Simulation summary

optB88-vdW run on PbSiS4 (I-4) (remark: doubtful: it relaxed to a cell whose proportions differ from the given one's by over 8%) finished: harmonic average of the effective mass of holes over crystal directions = 0.580 mₑ
r2SCAN+D4 run on AuIn2AsTe2 (No. 119) finished: calculated bandgap energy = 0.0 eV
r²SCAN run on La2Rh4NiPdB2 (No. 139), uniaxial ε_[001] = +3%, ε_⊥ = 0 (remark: without LO-TO splitting) finished: top zone-centre optical mode = 578 1/cm
r²SCAN run on zinc-blende calcium monoselenide finished: relative permittivity ε_r (electronic contribution, averaged over directions) = 3.642, polarization-averaged long-wavelength refractive index = 1.908, birefringence (n_e − n_o) = 0.000; vs experiment: CaSe (B1, Fm-3m): refractive index = 2.274 (at 589 nm); CaSe (rock-salt, Fm-3m): electronic permittivity = 5.1
HISS run on wurtzite gallium mononitride finished: atomic volume = 11 Å3/atom; vs experiment: volume = 11.52 Å³/atom (diffraction)
r2SCAN+D3(BJ)-ATM run on CsLuSe2 (P63/mmc) finished: atomic volume = 31 Å3/atom
rVV10 run on Ti2SSeTe2 (P3m1) finished: stiffness matrix element C33 = 39.32 GPa, stiffness matrix element C44 = 9.13 GPa, Hill-averaged Poisson ratio = 0.274
HSE06+D3(BJ) run on SnZnSe2 (No. 160), under an applied pressure of 1 GPa finished: calculated smallest direct gap = 0.902 eV
mBEEF run on HfPtNiCu (No. 47) finished: atomic volume = 14 Å3/atom
GGA-PBEsol run on CuAgCdGeS2Te2 (C2) finished: ΔE_f = -0.2 eV atom⁻¹
r²SCAN run on K2PtF6 (Fm-3m) finished: calculated smallest direct gap = 3.066 eV
HSE run on A15 Mo3Sn, (110) in-plane biaxial strain of +1.6%, no out-of-plane cell relaxation finished: softest optical mode frequency at q = 0 (negative if unstable) = 96.60 1/cm
HSE run on MoCr7 (No. 139) finished: atomic volume = 12 Å3/atom
HISS run on PtAl4 (No. 166) finished: density of states within about 0.2 eV of the Fermi energy = 0.272 states/eV per atom
r²SCAN run on RbAg2RhF6 (No. 148), (11-20) in-plane biaxial strain of +1.6%, no out-of-plane cell relaxation finished: softest optical mode frequency at q = 0 (negative if unstable) = 59.80 1/cm, relative permittivity ε_r (electronic contribution, averaged over directions) = 2.788, polarization-averaged long-wavelength refractive index = 1.670
vdW-DF-cx run on ordered Ba0.75Sr0.25O (No. 65) finished: calculated smallest direct gap = 2.029 eV
GGA-PBEsol run on CaHfPt2 (No. 123) finished: softest optical mode frequency at q = 0 (negative if unstable) = 76.56 1/cm, phonon-limited in-plane resistivity ρ_ab at 300 K = 12.82 uOhm cm, phonon-limited resistivity along the c axis at 300 K = 18.38 uOhm cm, dimensionless electron–phonon coupling λ_el-ph = 0.340, electron mean free path λ (300 K) = 8.956 nm
GGA-PBEsol run on TaNb2Au6Ga3 (No. 65) (remark: without LO-TO splitting) finished: top zone-centre optical mode = 198 1/cm
optB86b-vdW run on Hf4Ti4BiAsSb2 (No. 38) finished: calculated bandgap energy = 0.0 eV
GGA-PBEsol run on AgHg2BSe3S (No. 31) finished: shear sound speed (polycrystalline) = 1.659 km/s, Debye temperature from elastic constants = 196.6 K
r2SCAN+rVV10 run on Ba2HFI2 (No. 115) finished: calculated smallest direct gap = 4.004 eV
r²SCAN run on carborundum (SiC) (No. 44), under an applied pressure of 4 GPa (remark: without LO-TO splitting) finished: top zone-centre optical mode = 912 1/cm; vs experiment: SiC (3-layer polytype, F-43m) at ambient pressure: highest zone-centre phonon = 795 cm⁻¹ (Raman)
LDA run on TiVPd2Si4 (No. 123) finished: ΔE_f = -0.5 eV atom⁻¹
GGA-PBEsol run on Mg5ZnO6 (No. 155), biaxially strained by -1% in the (0001) plane finished: E_strain = 1.988 meV/atom, average in-plane normal stress (+ tensile, − compressive) = -2.739 GPa